Computed values

Calculations on hexagonal SrHOI in P6_3mc with r2SCAN yield a volume of 22.8 Å³/atom.

With SevenNet-l3i5 (machine-learned potential), we obtain for famatinite Cu3SbS4 in I-42m (remark: without LO-TO splitting) a highest zone-center phonon frequency of 306 cm-1. In experiments on Cu3SbS4 (I-42m), the highest zone-centre phonon is 340 cm⁻¹ (nanostructure, micro-Raman).

Calculations on orthorhombic SrCaMgAs2 in Cmc2_1 with r2SCAN yield a volume of 26.7 Å³/atom.

Calculations on rhombohedral ordered Cd0.2Mg0.8S0.4Se0.6 in R3m with r2SCAN yield a volume of 25.3 Å³/atom.

Calculations on orthorhombic Ca2AuNi2 in Immm with PET-OMat-S (machine-learned potential) yield a bulk modulus of 70 GPa.

With r2SCAN, we obtain for hexagonal LiLuAg in P-62m a formation energy of -0.16 eV/atom.

With optB88-vdW, we obtain for hexagonal Sc3CoAl3Si2 in P-62m a volume of 16.5 Å³/atom.

Calculations on AlSb in P42/mnm with PET-MAD-S 1.6+D3(BJ) (machine-learned potential) yield a volume of 30.4 Å³/atom. Experiment gives AlSb (F-43m) a volume of 28.86 Å³/atom (diffraction).

Calculations on trigonal germanium monosulfide (GeS) in P3m1 with PBEsol on HSE06 bands + SOC (remark: doubtful) yield an electron mobility at 300 K (along c) of 69.02 cm²/(V s).

With r2SCAN, we obtain for hexagonal CaCuGe in P6_3/mmc (remark: doubtful: it relaxed to a cell whose proportions differ from the given one's by over 8%) a resistivity times mean free path, ρλ (along c) of 20.63 10⁻¹⁶ Ω m².

With r2SCAN, we obtain for rhombohedral BaNi3 in R-3m a calculated band gap of 0.00 eV.

With HSE06, we obtain for orthorhombic RbLiCdSeS in C222_1 a calculated band gap of 2.72 eV.

Calculations on rhombohedral BaCaPtGa in R3m with HSE06 yield a density of states within about 0.2 eV of the Fermi level of 0.760 states/eV per atom.

With HSE06, we obtain for trigonal Ba2Au in P-3m1 (strained +4.5% in shear between [11-20] and [0001]) a density of states within about 0.2 eV of the Fermi level of 0.697 states/eV per atom, a mean Fermi velocity of 4.896 10⁵ m/s, an energy relative to the unstrained cell of 1.363 meV/atom and a shear stress of 0.185 GPa.

With r2SCAN+SOC, we obtain for orthorhombic Au3Ag in Pmm2 (under 3 GPa) a volume of 17.0 Å³/atom.

With HISS+SOC, we obtain for Cu7Ge in Fm-3m (+2.25% shear strain between [110] and [001]) a calculated band gap of 0.00 eV.

With r2SCAN, we obtain for orthorhombic Ti2NbPd in Cmmm a volume of 16.4 Å³/atom.

Calculations on triclinic ZnInGaSe3Te in P1 with HSE12 yield a calculated smallest direct gap of 2.221 eV.

With HSE06, we obtain for tetragonal YIr2Sn in I4/mmm a volume of 18.0 Å³/atom.

With r2SCAN, we obtain for Ti2Pt2Au2InAl in P-4m2 (on the lattice of Ti2Pt2Cu2InAl) (remark: without LO-TO splitting) a highest zone-center phonon frequency of 328 cm-1.

Calculations on orthorhombic Ga3BP3As in Amm2 with HSE06 yield a calculated smallest direct gap of 1.709 eV.

Calculations on tetragonal ScNaTe2 in P-42_1m with r2SCAN yield a formation energy of -1.27 eV/atom.

With r2SCAN, we obtain for tetragonal CuRh2Pt in I4/mmm (at the lattice parameters of IrRh2Pt) a calculated band gap of 0.00 eV.

Calculations on orthorhombic silicon monosulfide (SiS) in Cmc2_1 with LDA (remark: without LO-TO splitting) yield a highest zone-center phonon frequency of 589 cm-1.